When monoclinic CdMnTe2 in Cm is calculated with r²SCAN, the volume is 33.4 Å³ per atom.
When L12 TiIr3 in Pm-3m (at 8 GPa) is calculated with WC, the volume is 13.8 Å³ per atom. In the lab, TiIr3 (Pm-3m) at ambient pressure shows a volume of 14.21 Å³/atom (diffraction).
We ran r²SCAN on orthorhombic WRuCoAl in Pmmm and found that its volume is 13.6 Å³ per atom.
When orthorhombic CdPb3SSe3 in Amm2 (ordered variant in Pm) is calculated with SevenNet-l3i5 (machine-learned potential), the volume is 27.9 Å³ per atom.